Computed values

Sc₃SnC₂ [#194] | r2SCAN | bulk modulus 100 GPa
Mg₃PbZn₂S₆ [#1] | PET-OMAD-S (machine-learned potential) | bulk modulus 38 GPa
Ba2CoNiN2 [Pmmm] | PET-OMat-S (machine-learned potential) | bulk modulus 91 GPa
Zn₃P₂O₈ [#2] | PBEsol | bulk modulus 81 GPa
Re₃Fe₇Ni₂Pd₂ [#99] | SevenNet-0 (machine-learned potential) (remark: doubtful: it relaxed to a cell whose proportions differ from the given one's by over 8%) | bulk modulus 204 GPa
HfZrGa₂ [#14] | PET-MAD-S 1.6 (machine-learned potential) | bulk modulus 114 GPa
Ir2NiSi2 [P3m1] | PET-OMat-S (machine-learned potential) | bulk modulus 181 GPa
ZrNbNi₂Ge₂ [#31] | SevenNet-0 (machine-learned potential) | bulk modulus 167 GPa
Co4Ga3Ge [R-3m] | MACE-MPA-0 (machine-learned potential) | bulk modulus 180 GPa
Pd₃Pb₄ [#12] | SevenNet-0 (machine-learned potential) | bulk modulus 63 GPa
Ba2TiTaO6 [Fm-3m] | PBEsol | bulk modulus 181 GPa
Cr4Zn2CP [P-3m1] | PBEsol | bulk modulus 179 GPa
1T-MnTe₂ | rev-vdW-DF2 | bulk modulus 33 GPa [observed: MnTe2 (pyrite, Pa-3): bulk modulus = 32.4 GPa]
ZrIr₂Pd [#123] | PET-OMAD-S (machine-learned potential) | bulk modulus 239 GPa
TaPdCuIn [#216] | PBEsol | bulk modulus 177 GPa
CoFeAs [F-43m] | PBEsol (remark: doubtful: the cell is unstable against strain in DFT) | bulk modulus 190 GPa
SrCaNb₂O₆ [#123] | MACE-MPA-0 (machine-learned potential) | bulk modulus 181 GPa
W2Si3Ge [Amm2] | PET-OMAD-S (machine-learned potential) | bulk modulus 208 GPa
rutile (TiO₂) | r2SCAN | bulk modulus 235 GPa [observed: bulk modulus = 210 GPa (rutile, 298 K)]
α-PbO2-type GeO₂ [#60] | r2SCAN | bulk modulus 263 GPa [observed: bulk modulus = 256 GPa (powder, diamond-anvil X-ray diffraction)]
Ca2CoO3Br [P4/nmm] | rVV10 | bulk modulus 59 GPa
NaLiInSbS₄ [#10] | PET-OMAD-S (machine-learned potential) | bulk modulus 48 GPa
α-AgGaO₂ [#166] | SevenNet-0 (machine-learned potential) | bulk modulus 128 GPa [observed: bulk modulus = 172 GPa (delafossite, powder, high-pressure X-ray diffraction)]
Ti₄GaC₂S [#187] | MACE-MPA-0 (machine-learned potential) | bulk modulus 159 GPa